Calculated properties

We ran RPBE on VPtNi (Imm2, no. 44) and found that its calculated E_g is 0.00 eV.
In experiments on bulk MgO (phase not stated), the band gap is 7.8 eV (bulk value, approximate). We ran HSE06@PBE on zinc-blende magnesium monoxide(110) (9.6 Å thick) and found that its calculated E_g is 4.61 eV.
Experimentally, GaAlO3 (alloy, R-3c) has a band gap of 6.45 eV (film, XPS energy-loss onset). When the (100) surface of monoclinic GaAlO3 (C2/m) (5.8 Å film) is calculated with HSE06@PBE, the calculated E_g is 5.07 eV.
We ran HSE06@PBE on CaZnC₂O₆ (R3̄, no. 148) and found that its calculated E_g is 6.21 eV.
When HfO2 (P21/c) is measured, the band gap is 5.8 eV (monoclinic). When baddeleyite-type hafnium(IV) oxide is calculated with DFT-PBEsol, the calculated E_g is 3.90 eV.
We ran vdW-DF-cx on HfSnSiGeO8 (Imm2) and found that its calculated E_g is 1.82 eV.
We ran DFT (r2SCAN) on Zn₃Ge(100) (I4/mmm, no. 139) (6.0 Å thick) and found that its calculated E_g is 0.00 eV.
When TiPtSi (F4̄3m, no. 216) is calculated with r²SCANh, the calculated E_g is 1.73 eV.